With DFT (PBE), we obtain for CuPt-ordered Ga2PAs (R3m) (+3% uniaxial strain along [0001]) (remark: without LO-TO splitting) a highest optical phonon frequency at Γ of 320 cm^-1.
Calculations on Pd9Rh3V2Ta2 (P-6m2, hexagonal) with DFT (PBE) yield a maximum site-projected spin moment of 0.870 Bohr magnetons.
Experiment gives unstrained MgF2 (P42/mnm) a highest zone-centre phonon of 515 cm⁻¹ (polarized Raman scattering at room temperature). With DFT (PBE), we obtain for rutile-type magnesium fluoride (uniaxial [110] strain of -0.8%) (remark: without LO-TO splitting) a highest optical phonon frequency at Γ of 499 cm^-1.
With PET-MAD-S 1.6 (machine-learned potential), we obtain for BiCuO2 (Immm, orthorhombic) (-1.5% equibiaxial strain in (010)) a mean atomic volume of 15.9 Å³/atom.
With DFT (PBE), we obtain for CsNbO3 (Pm-3m) a relative energy vs. the Amm2 polymorph of 164.1 meV/atom.
With DFT (r2SCAN), we obtain for Ti2Sn2SSe7 (P3m1, trigonal) a calculated electronic band gap of 0.15 eV.
Experimentally, unstrained AlAs (F-43m) has a volume of 22.67 Å³/atom (diffraction). Calculations on zinc-blende aluminum arsenide (F-43m, cubic) (-0.5% equibiaxial strain in (001)) with DFT (PBEsol) yield a mean atomic volume of 23.3 Å³/atom.
Calculations on calcite calcium carbonate (R-3c, rhombohedral) ([1-100]–[0001] shear strain: +1.5%) with MACE-MPA-0 (machine-learned potential) yield an E(ε) − E(0) of 0.287 meV/atom and a shear component of the stress tensor of 0.482 GPa.
With DFT (PBE), we obtain for LaScO3 (P3m1) (remark: without LO-TO splitting) a highest optical phonon frequency at Γ of 566 cm^-1.
Calculations on AlInNSb (P3m1, trigonal) with PW91 yield a near-Fermi-level density of states (DOS, window half-width ≈ 0.2 eV) of 0.223 states/eV per atom.
As measured, unstrained Fe0.25Co0.25Ni0.25Pd0.25 (alloy, Fm-3m) has a saturation moment per atom of 1.458 μB (50 K, isothermal magnetization curve). With DFT (PBE), we obtain for FeCoPdNi (Pmmm) (-3% uniaxial strain along [100], other dimensions held) a magnetization M of 1.36 μB/atom.
With WC, we obtain for MgGeAs2 (I-42d) a mean atomic volume of 25.3 Å³/atom.
Calculations on Mg3SSeTe (P3m1, trigonal) with WC yield an electron effective mass m* of 0.20 mₑ.
In the lab, Mg2CaAs2 (P-3m1) shows a volume of 23.26 Å³/atom (diffraction). Calculations on Mg2CaAs2 (P-3m1, trigonal) with MACE-MPA-0+D3(BJ) (machine-learned potential) yield a mean atomic volume of 22.7 Å³/atom.
In the lab, InGaO3 (P63/mmc) at ambient pressure shows a volume of 11.42 Å³/atom (diffraction). With DFT (r2SCAN), we obtain for InGaO3 (C2/m) (at 4 GPa) a mean atomic volume of 11.2 Å³/atom.
Calculations on ZrPtSi (Pnma) (+3.6% shear strain between [001] and [010]) with DFT (PBE) yield an average nearest-neighbor distance of 2.561 Å, a minimum first-shell coordination distance d_min of Zr of 2.755 Å and a maximum first-shell Zr–neighbour separation r_max of 3.502 Å.
With DFT (PBEsol), we obtain for NiPtCo2 (P4/mmm, tetragonal) a near-Fermi-level density of states (DOS, window half-width ≈ 0.2 eV) of 1.043 states/eV per atom, a mean magnitude of the group velocity on the Fermi surface of 3.372 10⁵ m/s, a spin polarization around the Fermi energy of -63.75 %, a modulus of rigidity (Hill average) of 122.5 GPa, a modulus of elasticity (Hill average) of 314.2 GPa and a C11 of 348.1 GPa.
Experimentally, unstrained K2SiF6 (Fm-3m) has an optical gap of 9.6 eV (powder, 7.3 K, exciton peak in synchrotron VUV luminescence excitation spectrum). Calculations on cubic K2SiF6 (Fm-3m) (+0.8% uniaxial strain along [001]) with DFT (PBE) yield a calculated minimum direct band gap of 7.167 eV.
Calculations on ordered Ge0.5Si0.5O2 (C2, monoclinic) (at 12 GPa) with DFT (LDA) yield a mean atomic volume of 11.2 Å³/atom.
Calculations on ordered W0.5Mo0.5N (P3m1, trigonal) (ε_biax = -2.4% in the (0001) plane, all other strains zero) with DFT (PBE) yield a near-Fermi-level density of states (DOS, window half-width ≈ 0.2 eV) of 0.338 states/eV per atom, an E(ε) − E(0) of 34.69 meV/atom and an average in-plane stress (σxx + σyy)/2 (tensile > 0) of -23.11 GPa.
Calculations on WPBr (P-6m2) with r2SCAN+rVV10 yield a near-Fermi-level density of states (DOS, window half-width ≈ 0.2 eV) of 0.831 states/eV per atom.
With DFT (r2SCAN), we obtain for ordered Cd0.75Zn0.25Se (Pm, monoclinic) an electron effective mass m* of 0.10 mₑ.
Calculations on Hg4Te3Se (P-43m) with PET-OMat-S+D3(BJ) (machine-learned potential) yield a lowest q = 0 optical phonon frequency ν_opt (minus sign if imaginary) of 10.37 cm^-1.
With PBE+U, we obtain for ZnMnO2 (P3m1, trigonal) (antiferromagnetic order between adjacent (10-11) planes) a magnetization M of 0.00 μB/atom.
With GLLB-SC, we obtain for TaSbO5 (Pm, monoclinic) (uniaxial [010] strain of +2.4%) a calculated minimum direct band gap of 3.047 eV.
With hybrid DFT (HSE06), we obtain for H4FeMnO4 (P2/m) (remark: not the ground state) a maximum site-projected spin moment of 4.316 Bohr magnetons.
Calculations on TiSi3C4 (P3m1) with SevenNet-0 (machine-learned potential) yield a C44 of 65.35 GPa.
As measured, unstrained MgSiO3 (phase not stated) has a density of 3.18 g/cm³. With DFT (PBEsol), we obtain for magnesium metasilicate (MgSiO3) (C2/m, monoclinic) (+3% equibiaxial strain in (001)) an a-axis lattice constant of 12.90 Å, a b-axis lattice constant of 2.989 Å, a c-axis length of 5.546 Å, a density ρ of 3.166 g/cm3, an average nearest-neighbor distance of 1.714 Å and a minimum first-shell coordination distance d_min of Mg of 1.991 Å.
Calculations on lutetium oxyiodide (LuOI) (P4/nmm, tetragonal) (-2% equibiaxial strain in (001)) with HSE06@PBE yield a calculated minimum direct band gap of 4.605 eV.
With WC, we obtain for TlCu4S3 (P4/mmm) a near-Fermi-level density of states (DOS, window half-width ≈ 0.2 eV) of 0.460 states/eV per atom.
As measured, CdTe (F-43m) has a bulk modulus of 42.4 GPa (zincblende). Calculations on zinc-blende CdTe (F-43m) with PET-OMAD-S (machine-learned potential) yield a K0 of 41 GPa.
In the lab, unstrained WO3 (P21/c) shows a volume of 13.22 Å³/atom (diffraction). Calculations on monoclinic tungsten(VI) oxide (P21/c, monoclinic) (+1% equibiaxial strain in (001)) with CHGNet 0.3.0 (machine-learned potential) yield a mean atomic volume of 14.7 Å³/atom.